Computed values

Within r2SCAN, the NbTa2N3 (10-10) surface [P-62c] (9.1 Å thick film) (remark: doubtful: it includes the strain energy of another functional's geometry) is found to have a surface energy of 3.3 J/m².
Ti3Hf2N5 [R-3m] was studied in optB88-vdW, where its density of states within about 0.4 eV of the Fermi level equals 0.391 states/eV per atom.
An isolated sheet of SnHfTe3S [Pm] (1 ML) was studied in PBE+D3(BJ) (remark: doubtful), where its density of states within about 0.2 eV of the Fermi level equals 0.248 states/eV per atom.
Neutral Si on the Ti site in TaNb2TiSi4 [Pmm2] (32-atom supercell) was studied in PBEsol, where its density of states within about 0.4 eV of the Fermi level equals 0.486 states/eV per atom.
Within PBE+D3, the orthorhombic magnesium germanium nitride (100) surface (11.0 Å thick film) is found to have an electron affinity of 3.4 eV.
An isolated sheet of BiSbSeTe2 [C2/m] (1 ML) was studied in PET-OMat-S+D3(BJ) (machine-learned potential), where its energy of formation equals -0.2 eV per atom.
Within PBEsol, the CrB-type calcium monosilicide (001) surface (3.9 Å thick film) is found to have a density of states within about 0.2 eV of the Fermi level of 1.231 states/eV per atom.
Within PBEsol, a slab model of the (010) surface of WTaSi4 (thickness ≈ 8 Å, indexed as {001} in the underlying tetragonal cell, Al substituted for the outermost Si) is found to have a calculated band gap of 0.0 eV.
The (0001) surface of Ti [P6/mmm] (6.5 Å film) was studied in r2SCAN, where its density of states within about 0.2 eV of the Fermi level equals 1.114 states/eV per atom.
Within PBE, the zincblende SiGe (110) surface [F-43m] (4.0 Å thick hydrogen-passivated film) is found to have a distance between the film's outermost nuclei other than H of 1.919 Å and a shortest distance between two atoms other than H of 2.398 Å.
An isolated sheet of YLaO2I2 [Imma] (number of layers: 2) was studied in r2SCAN+D3(BJ), where its cleavage energy equals 0.3 J/m².
Within HSE06, the (100) surface of CrNbO4 [I-4m2] (7.7 Å film) is found to have a calculated band gap of 2.8 eV. In the lab, bulk CrNbO4 (alloy, P42/mnm) shows a band gap of 2.39 eV (UV-vis diffuse reflectance).
Within SevenNet-l3i5 (machine-learned potential), a neutral O self-interstitial in Eu3Sb5O12 [I-43m] (40-atom supercell, referenced to the pure elements) is found to have a defect formation energy of -0.7 eV.
Within PBEsol, the MoTiHf2C4 (010) surface [C2/m] (7.9 Å thick film) is found to have a surface energy of 3.4 J/m².
Within PBE+D3(BJ), In2SeS [P-3m1] is found to have a volume of 28 Å³ per atom.
Within PET-OMAD-S (machine-learned potential), dicalcium nitride [R-3m] is found to have a volume of 23 Å³ per atom. In experiments on Ca2N (R-3m), the volume is 24.02 Å³/atom (298 K, diffraction).
Within PBE, ZnMgNa4Si2O8 [P1] (remark: doubtful) is found to have a hole mass (harmonic mean over directions) of 6.056 m_e.
A Ge substitutional on In (site 2 of 2) in AlGaInN3 [Cm] (1 of 6 replaced) was studied in PBE, where its substitution energy equals 0.0 eV.
The (11-20) surface of InGaNAs [R3m] (7.6 Å film) was studied in PBE, where its electron affinity equals 4.5 eV.
Within PBE, double perovskite strontium copper tungstate is found to have an energy of formation of -2.3 eV per atom.
Within PBE, NbTi2N3 [Immm] is found to have a volume of 10 Å³ per atom.
Within LDA, the InNi2Sb (100) surface [Pmn21] (7.7 Å thick film) is found to have a density of states within about 0.2 eV of the Fermi level of 0.545 states/eV per atom.
A neutral Nb vacancy defect in NbTaS2Te2 [P-6m2] (24-atom supercell, referenced to the pure elements) was studied in PBE (remark: doubtful: it includes the strain energy of another functional's geometry), where its defect formation energy equals 1.6 eV.
Within r2SCAN, a neutral As vacancy defect (site 1 of 2) in MgSiAs2O8 [Amm2] (24-atom supercell) is found to have a net spin moment of the cell of 3.001 μB and a largest spin moment on one atom of 0.805 μB.
Within PBEsol, Pb2SSe [P4/nmm] is found to have a lattice constant a of 4.245 Å and a lattice constant c of 12.03 Å.
Within r2SCAN, neutral Br on the Cl site in Li6O2ClBr [P4/mmm] (40-atom supercell, referenced to the pure elements) is found to have a defect formation energy of 0.6 eV.
A neutral Sc vacancy defect (site 2 of 2) in InSc3N4 [Cmmm] (32-atom supercell) was studied in PBE (remark: doubtful: the moment doesn't fit the electron count, so bands are partly filled on this k-mesh), where its net spin moment of the cell equals 2.216 μB and its largest spin moment on one atom equals 0.197 μB.
Within PBE0@PBE, an isolated sheet of GaInSe2 [P-3m1] (1 ML) is found to have a calculated band gap of 3.0 eV.
Zn3MgO4 [Cmc21] was studied in PBEsol, where its volume equals 12 Å³ per atom.
Within rSCAN, an isolated sheet of PbPTe3 [R-3] (1 ML) is found to have an electron affinity of 4.1 eV.
ScIn3N4 [Pm-3m] was studied in PET-OMat-S (machine-learned potential), where its highest zone-centre vibration of the computed cell equals 473.9 cm⁻¹ and its energy of mixing from ScN and InN in the Fm-3m structure equals 49.96 meV/atom.
WZrS2 [Pmm2] was studied in PBEsol, where its density of states within about 0.4 eV of the Fermi level equals 0.542 states/eV per atom.